Calculated properties

DFT-PBEsol gives Be2Ge2PAs3 (C2, monoclinic) a ΔE_f of -0.19 eV/atom.
DFT-PBEsol predicts that Sc2In2GaN5 (C2/m) has a ΔE_f of -0.74 eV/atom.
MACE-MPA-0 (machine-learned potential) predicts that MgY2HfO6 (R-3, rhombohedral) has a ΔE_f of -3.45 eV/atom.
SevenNet-0 (machine-learned potential) gives Zr4GaO2S (P-6m2, hexagonal) a ΔE_f of -1.56 eV/atom.
hybrid DFT (HSE06) predicts that BaAu2O2 (I4_1/amd, tetragonal) has a ΔE_f of -1.12 eV/atom.
DFT (LDA) gives Mg3Sr3As4P2 (P-62m) (remark: doubtful: it includes the strain energy of another functional's geometry) a ΔE_f of -0.81 eV/atom.
DFT (LDA) predicts that HfGe3S2Se6 (Pm, monoclinic) has a ΔE_f of -0.45 eV/atom.
DFT (r2SCAN) predicts that CsMgH3 (R-3m, rhombohedral) has a ΔE_f of -0.34 eV/atom.
DFT (LDA) predicts that Ga6PAs5 (C222) has a ΔE_f of -0.34 eV/atom.
PET-MAD-S 1.6 (machine-learned potential) gives CsInBr2 (R-3m, rhombohedral) a ΔE_f of -1.45 eV/atom.
DFT (r2SCAN) gives Cd3HgZn2S6 (P3m1, trigonal) a ΔE_f of -0.75 eV/atom.
SevenNet-0+D3(BJ) (machine-learned potential) gives LiIn2NbO6 (R3, rhombohedral) a ΔE_f of -2.05 eV/atom.
DFT (r2SCAN) gives KMg4Sb3 (R-3m, rhombohedral) a ΔE_f of -0.59 eV/atom.
r²SCAN+SOC predicts that Ca3ZnSn2 (P4/mmm, tetragonal) has a ΔE_f of -0.55 eV/atom.
DFT (LDA) predicts that Ba2Fe2Rh2BiAs3 (C2, monoclinic) has a ΔE_f of -0.61 eV/atom.
DFT-PBEsol predicts that La4Sc4SeS (C2/m) has a ΔE_f of -0.56 eV/atom.
DFT-PBEsol predicts that Mg2Hg4Se5Te (P3m1) has a ΔE_f of -0.50 eV/atom.
DFT-PBEsol gives MgV2O6 (C2/m) a ΔE_f of -2.50 eV/atom. Measurements on it find a formation enthalpy of -526.19 kcal/mol (298 K).
DFT (LDA) predicts that In3GaAsSb3 (Pm) has a ΔE_f of -0.09 eV/atom.
DFT-PBEsol gives In5GaP5Bi (Pmm2, orthorhombic) a ΔE_f of -0.14 eV/atom.
optB88-vdW gives TaWMo3 (I4mm, tetragonal) (remark: doubtful: it includes the strain energy of another functional's geometry) a ΔE_f of -0.11 eV/atom.
LAK predicts that barium monosilicide (Cmcm, orthorhombic) (remark: doubtful: it includes the strain energy of another functional's geometry) has a ΔE_f of -0.42 eV/atom. Experimentally, it has a formation enthalpy of -0.5193 eV/atom (powder, Knudsen effusion vapour pressures).
SG4 predicts that AuAlS2 (I4/mcm) has a ΔE_f of -0.47 eV/atom.
DFT (LDA) gives CaGa2O4 (P21/m) (remark: doubtful: it includes the strain energy of another functional's geometry) a ΔE_f of -2.60 eV/atom.